Computed values

compound & symmetry & system & functional & remark & highest phonon wavenumber at q = 0 (without LO–TO splitting) [cm⁻¹] & experimental value \\
\hline
vacancy-ordered double perovskite TiCs2Br6 & - & - & r²SCAN & without LO-TO splitting & 254 & - \\
trigonal Hg2Zn2Se3Te & P3m1 & in the unit cell of Cd2Hg2Se3Te & r²SCAN & without LO-TO splitting & 190 & - \\
tetragonal Sn2Ag5 & P4/mmm & - & MACE-MPA-0 (machine-learned potential) & without LO-TO splitting & 139 & - \\
rhombohedral Zn5S2SeTe2 & R3m & - & PET-OMat-S (machine-learned potential) & without LO-TO splitting & 308 & - \\
monoclinic InSiTe2S & C2 & at 0.5 gigapascals & PET-OMat-S+D3(BJ) (machine-learned potential) & without LO-TO splitting & 531 & - \\
Ti5Ag3 & P-4m2 & - & EAM (force field) & without LO-TO splitting & 373 & - \\
tetragonal Ga2ZnSe4 & P-42m & - & GGA-PBEsol & without LO-TO splitting & 267 & Ga2ZnSe4 (alloy, I-42m): highest zone-centre phonon = 260.4 cm⁻¹ (room-temperature Raman) \\
Ba3OS2 & P-3m1 & +2.4% uniaxial strain along [1-100] & GGA-PBEsol & without LO-TO splitting & 292 & - \\
trigonal Zn3MgS3Te & P3m1 & - & r²SCAN & without LO-TO splitting & 369 & - \\
KRbHgTe & F-43m & - & WC & without LO-TO splitting & 102 & - \\
cubic NSe2 & Im-3 & - & PET-OMat-S+D3(BJ) (machine-learned potential) & without LO-TO splitting & 994 & - \\
orthorhombic PbSc & Cmcm & - & DFT-LDA & without LO-TO splitting & 215 & - \\